The point defect S$_{i}^{×}$ in HfBiCuS$_4$ (space group Imma) (28 atoms per supercell) was studied in DD-RSH-CAM, where its calculated largest spacing between adjacent energy levels near the Fermi level equals 1.330 eV and its calculated HOMO-LUMO energy gap ΔE$_{HL}$ equals 1.330 eV.
Within HSE06, the point defect Sb$_{Mn}$ in cesium tetrachloromanganate(II) (Cs$_2$MnCl$_4$) (space group C2/m) (substituted fraction x = 1/4) is found to have a calculated largest spacing between adjacent energy levels near the Fermi level of 1.829 eV, a calculated HOMO-LUMO energy gap ΔE$_{HL}$ of 0.477 eV, a M$_{tot}$ per cell of 4 Bohr magnetons and a largest on-site spin moment of 4.528 Bohr magnetons.
In experiments on undoped AgAlS2 (I-42d), the band gap is 3.13 eV (single crystal, room-temperature gap). The point defect Na$_{Al}$ in chalcopyrite silver aluminium sulfide (space group I$\bar{4}$2d) (substituted fraction x = 1/8) was studied in HSE06, where its calculated largest spacing between adjacent energy levels near the Fermi level equals 2.217 eV, its calculated HOMO-LUMO energy gap ΔE$_{HL}$ equals 0.386 eV, its M$_{tot}$ per cell equals 2 Bohr magnetons and its largest on-site spin moment equals 0.231 Bohr magnetons.
Within SCAN, Ga4PAs2Sb (space group P-4m2) is found to have a calculated largest spacing between adjacent energy levels near the Fermi level of 0.475 eV and a calculated HOMO-LUMO energy gap ΔE$_{HL}$ of 0.475 eV.
Within HSE06, the point defect N$_{O}$ (site 1 of 4) in NiMgP$_2$O$_7$ (space group C2) (substituted fraction x = 1/21) is found to have a calculated largest spacing between adjacent energy levels near the Fermi level of 3.023 eV, a calculated HOMO-LUMO energy gap ΔE$_{HL}$ of 2.241 eV, a M$_{tot}$ per cell of 7 Bohr magnetons and a largest on-site spin moment of 1.776 Bohr magnetons.
Within vdW-DF-cx, the point defect V$_{Rb}^{×}$ in TlRbS (space group C2/m) (36 atoms per supercell) is found to have a calculated largest spacing between adjacent energy levels near the Fermi level of 1.656 eV and a calculated HOMO-LUMO energy gap ΔE$_{HL}$ of 0.000 eV.
The point defect V$_{Hf}^{×}$ (site 2 of 2) in TiHf$_2$GeO$_8$ (space group P2) (36 atoms per supercell) was studied in evGW0@r2SCAN, where its calculated largest spacing between adjacent energy levels near the Fermi level equals 2.532 eV and its calculated HOMO-LUMO energy gap ΔE$_{HL}$ equals 2.532 eV.
The point defect Cl$_{O}$ in ilmenite nickel(II) titanate (substituted fraction x = 1/24) was studied in PBEsol (remark: not the ground state), where its calculated largest spacing between adjacent energy levels near the Fermi level equals 0.732 eV and its calculated HOMO-LUMO energy gap ΔE$_{HL}$ equals 0.000 eV.
Within HSE06, the point defect Hg$_{Cu}$ in In$_3$CuAs$_2$Te$_2$ (space group P$\bar{4}$m2) (substituted fraction x = 1/4) is found to have a calculated largest spacing between adjacent energy levels near the Fermi level of 0.327 eV and a calculated HOMO-LUMO energy gap ΔE$_{HL}$ of 0.000 eV.
Within DD-r2SCANH, the point defect V$_{Zn}^{×}$ (site 2 of 3) in Zn$_5$HgTe$_6$ (space group P$\bar{4}$m2) (24 atoms per supercell) (remark: doubtful: the moment doesn't fit the electron count, so bands are partly filled on this k-mesh) is found to have a calculated largest spacing between adjacent energy levels near the Fermi level of 1.158 eV, a calculated HOMO-LUMO energy gap ΔE$_{HL}$ of 0.000 eV, a M$_{tot}$ per cell of 1.25 Bohr magnetons and a largest on-site spin moment of 0.271 Bohr magnetons.
In experiments on undoped GeS0.5Se0.5 (alloy, Pnma), the band gap is 1.28 eV (optical absorption). Within HSE06, the point defect V$_{Ge}^{×}$ (site 4 of 8) in ordered GeS$_{0.5}$Se$_{0.5}$ (space group Cm) (48 atoms per supercell) is found to have a calculated largest spacing between adjacent energy levels near the Fermi level of 0.429 eV and a calculated HOMO-LUMO energy gap ΔE$_{HL}$ of 0.000 eV.
In the lab, In0.2Ga0.8N (alloy, P63mc) shows a band gap of 2.66 eV (film, 45 nm, band-edge photoluminescence peak). The point defect Mn$_{Ga}$ (site 3 of 4) in ordered In$_{0.2}$Ga$_{0.8}$N (space group Cm) (substituted fraction x = 1/12) was studied in r2SCAN, where its calculated largest spacing between adjacent energy levels near the Fermi level equals 0.509 eV.
Within OFR2, Mg$_7$YC$_8$N$_{16}$ (space group P2/m) (two widely spaced dopants) is found to have a calculated largest spacing between adjacent energy levels near the Fermi level of 3.467 eV and a calculated HOMO-LUMO energy gap ΔE$_{HL}$ of 0.000 eV.
In the lab, Mg0.5Zn0.5O (alloy) shows a band gap of 4.5 eV (film). The point defect N$_{O}$ (next to 3 Mg and 1 Zn) in ordered Mg$_{0.5}$Zn$_{0.5}$O (space group Pmc2$_1$) (substituted fraction x = 1/16) was studied in HSE06 (remark: doubtful), where its calculated largest spacing between adjacent energy levels near the Fermi level equals 1.897 eV.
Within HSE06, the point defect Al$_{Cd}$ in Zn$_4$CdMgS$_6$ (space group R3) (substituted fraction x = 1/4) is found to have a calculated largest spacing between adjacent energy levels near the Fermi level of 3.144 eV and a calculated HOMO-LUMO energy gap ΔE$_{HL}$ of 0.000 eV.
Zn$_2$HgCdSe$_4$ (space group Pmm2) was studied in PBEsol, where its calculated largest spacing between adjacent energy levels near the Fermi level equals 0.291 eV and its calculated HOMO-LUMO energy gap ΔE$_{HL}$ equals 0.291 eV.
The point defect Hg$_{Zn}$ in ZnMg$_2$SSe$_2$ (space group Cmc2$_1$) (substituted fraction x = 1/8) was studied in HSE06, where its calculated largest spacing between adjacent energy levels near the Fermi level equals 3.303 eV and its calculated HOMO-LUMO energy gap ΔE$_{HL}$ equals 3.303 eV.
Within PBEsol+D3, the point defect V$_{Cl}^{×}$ in rubidium calcium chloride (RbCaCl$_3$) (space group R3c) (30 atoms per supercell) is found to have a calculated largest spacing between adjacent energy levels near the Fermi level of 4.043 eV and a calculated HOMO-LUMO energy gap ΔE$_{HL}$ of 0.000 eV.
In experiments on undoped Sc2S3 (Fddd), the band gap is 2.8 eV. Cu substituting for Sc (site 2 of 2) in Sc2S3 (space group Fddd) (1 in 16) was studied in r2SCAN+D3(BJ)-ATM (remark: doubtful: the moment doesn't fit the electron count, so bands are partly filled on this k-mesh), where its calculated largest spacing between adjacent energy levels near the Fermi level equals 0.655 eV and its calculated HOMO-LUMO energy gap ΔE$_{HL}$ equals 0.000 eV.
Within DD-r2SCANH, the point defect Cl$_{i}^{×}$ in PdRb$_2$F$_2$Cl$_2$ (space group Pmm2) (28 atoms per supercell) (remark: doubtful) is found to have a calculated largest spacing between adjacent energy levels near the Fermi level of 2.963 eV.
Within HISS, the point defect Ti$_{Cr}$ in Cr$_4$MnMgSe$_8$ (space group I$\bar{4}$m2) (substituted fraction x = 1/8) (remark: doubtful) is found to have a calculated largest spacing between adjacent energy levels near the Fermi level of 1.576 eV.
Within HSE06, the point defect Ga$_{Zn}$ in ZnBa$_2$Te$_2$F$_2$ (space group P$\bar{4}$m2) (substituted fraction x = 1/4) is found to have a calculated largest spacing between adjacent energy levels near the Fermi level of 1.333 eV and a calculated HOMO-LUMO energy gap ΔE$_{HL}$ of 0.000 eV.
Within HSE06+D3(BJ), the point defect V$_{S}^{×}$ (site 3 of 3) in Pt$_3$HfS$_3$Se$_5$ (space group Cm) (24 atoms per supercell) (remark: doubtful: the run may have ended in a false, metastable or unconverged electronic or spin state) is found to have a calculated largest spacing between adjacent energy levels near the Fermi level of 0.511 eV and a calculated HOMO-LUMO energy gap ΔE$_{HL}$ of 0.000 eV.
Within evGW0@r2SCAN, RuYKH$_6$ (space group F$\bar{4}$3m) is found to have a calculated largest spacing between adjacent energy levels near the Fermi level of 3.712 eV and a calculated HOMO-LUMO energy gap ΔE$_{HL}$ of 3.712 eV.